{"compound": "ordered NaMnP0.25As0.75", "space_group": "Pmm2", "method": "LDA", "calculated band gap [eV]": 0.00}
{"compound": "Ni10Zn3Si3", "space_group": "Amm2", "method": "LDA", "calculated band gap [eV]": 0.00}
{"compound": "Ga2TeSe", "space_group": "P-6m2", "method": "HSE06@PBE", "calculated band gap [eV]": 0.68, "experiment": "GaTe0.5Se0.5 (alloy, monoclinic, C2/m): band gap = 1.8 eV (nanostructure, photoluminescence)"}
{"compound": "germanium selenide", "system": "2D slab, biaxial in-plane strain ε = +3.2%", "method": "PBEsol", "calculated band gap [eV]": 1.14}